Compound  Space group  System  Functional  Cell volume per atom [A^3/atom]  lab value
Ge$_{2}$Sc$_{2}$Se$_{5}$  #164  -  DFT-LDA  22  -
Nb2AsP  Imm2  +1.5% uniaxial strain along [001]  GGA-PBEsol  16  -
Al3As2Sb  P3m1  +0.5% biaxial strain in the (0001) plane  SevenNet-0+D3(BJ) (machine-learned potential)  25  -
MoSSe  #164  -  DFT-LDA  18  -
PbCdTe$_{2}$  #31  -  WC  31  -
TiZrHfS6  P3m1  -  MACE-MPA-0 (machine-learned potential)  18  -
GeSi$_{3}$C  #160  +3.6% biaxial strain in the (0001) plane  GGA-PBE  18  -
cubic perovskite PbSnO$_{3}$  -  at 5 GPa  DFT-LDA  13  PbSnO3 (Fd-3m) at ambient pressure: volume 15.39 Å³/atom (diffraction)
Mg$_{2}$InSbO$_{2}$  #139  at 4 GPa  GGA-PBEsol  15  -
CuBiSCl$_{2}$  #63  -  PBE+D3(BJ)  21  volume 21.81 Å³/atom (diffraction)
Cu$_{3}$Ag$_{3}$Sn$_{2}$  #6  -  PET-OMat-S (machine-learned potential)  18  -
HfZrO$_{4}$  #59  -1.6% biaxial strain in the (001) plane  PET-OMat-S (machine-learned potential)  11  -